DFT results

compound  space group  system  observed  theory  remark  result
Ba2 Cl2 Mg1 Te2  No. 139  -  -  GGA-PBEsol  without LO-TO splitting  ω_max(Γ) 246 cm⁻¹
Cu2 Fe1 I4  No. 121  -  -  HISS  -  largest local spin magnetic moment μ_spin 3.700 Bohr magnetons
Ag1 Ba1 Ge1 Pd1 Sn1  No. 44  -  -  HSE  -  formation enthalpy -0.54 eV atom⁻¹
Al1 Au1 Hf1  No. 194  -  -  WC  -  formation enthalpy -0.57 eV atom⁻¹
Be1 Ca1 Si1  No. 216  -  -  PBEsol+D3(BJ)+SOC  -  directionally averaged hole effective mass (harmonic mean) 0.479 m0
Cs1 Li1 O2 Zn1  No. 156  -  -  r²SCAN  -  CBM effective mass 0.34 m0
Bi1 Ca2 O1 Sb1 Sr2  No. 107  -2% uniaxial strain along [001]  -  GGA-PBEsol  -  volume 27.1 Å³ per atom
white tin (Sn)  -  +2% biaxial strain in the (110) plane  unstrained Sn (I41/amd): volume 27.06 Å³/atom (298 K, diffraction)  r²SCAN  -  volume 28.3 Å³ per atom
Ge1 Pb3 S3 Se1  No. 160  -  -  optB88-vdW  -  formation enthalpy -0.60 eV atom⁻¹
Ga2In4N3As3  Pmm2  -  -  HSE  -  lowest zone-center optical phonon frequency (negative if imaginary) 45.01 cm⁻¹
Cs3 Cu1 F6  No. 2  -  -  HISS  -  volume 20.5 Å³ per atom
O2 W1  No. 225  -0.5% biaxial strain in the (001) plane  -  PET-MAD-S 1.6 (machine-learned potential)  without LO-TO splitting  ω_max(Γ) 537 cm⁻¹
Cd1 K2 Si1 Te4  No. 121  -  -  GGA-PBEsol  without LO-TO splitting  ω_max(Γ) 335 cm⁻¹
ordered ZnS0.2Te0.8  No. 82  -  -  Stillinger-Weber (force field)  -  lowest zone-center optical phonon frequency (negative if imaginary) 85.29 cm⁻¹
Al1 O4 V1  No. 216  -  -  PBE0-1/3  -  lowest zone-center optical phonon frequency (negative if imaginary) 34.03 cm⁻¹
Ga3 P1 Sb2  No. 119  at 1 GPa  -  WC  -  theoretical direct band gap 0.177 eV
Pt1 Rh1 Sn1 Zn1  No. 47  -  -  GGA-PBEsol  -  near-Fermi-level density of states (DOS, window half-width ≈ 0.2 eV) 0.286 states/eV per atom; shear modulus (VRH average) 61.45 GPa; VRH-averaged elastic modulus E 166.2 GPa; direction-averaged ωp 6.447 eV; ρ × λ (directional average) 11.56 10⁻¹⁶ Ω m²; Hill-averaged Poisson ratio 0.352
Cd1 Te1  -  +1.6% uniaxial strain along [110]  unstrained Cd1 Te1 (zinc blende, F-43m): density 5.8 g/cm³  HSE  -  mass per unit volume 5.609 g/cc; ⟨dNN⟩ 2.843 Å; shortest Te–X distance (X in the first shell) 2.843 Å; maximum distance from Te to its first-shell neighbors 2.852 Å; mean transverse strain ε_trans -0.525 %
Li2GeSe2Te  Imm2  -1.5% biaxial strain in the (001) plane  -  r²SCAN  -  unit-cell parameter a 4.065 Å; unit cell dimension b 12.10 Å; unit-cell edge length c 6.222 Å; mass per unit volume 4.037 g/cc; ⟨dNN⟩ 2.434 Å; shortest Te–X distance (X in the first shell) 2.653 Å
V3Cu  Cmmm  at 5 GPa  -  DFT-LDA  -  near-Fermi-level density of states (DOS, window half-width ≈ 0.2 eV) 0.852 states/eV per atom; Fermi-surface average of vF 3.478 10⁵ m/s
N2 S1 Sb1 Ti4  No. 187  -  -  MACE-MPA-0 (machine-learned potential)  -  shear modulus (VRH average) 93.90 GPa; VRH-averaged elastic modulus E 239.2 GPa; elastic stiffness c11 298.2 GPa; elastic stiffness c12 111.2 GPa; elastic stiffness c13 118.4 GPa; elastic stiffness c33 294.9 GPa
Nb2 S8 Sn1 Ti1  No. 2  +1.5% uniaxial strain along [001]  -  r2SCAN+D3(BJ)  without LO-TO splitting  ω_max(Γ) 341 cm⁻¹
α-Mg2C3  -  -3.6% biaxial strain in the (001) plane, other dimensions held  -  r2SCAN+rVV10  -  E_strained − E_unstrained 28.33 meV atom⁻¹; average in-plane stress (tensile positive) -10.70 GPa
Ge1 Mg2 O6 Si1  No. 12  -  -  GGA-PBEsol  -  ε(0) 17.0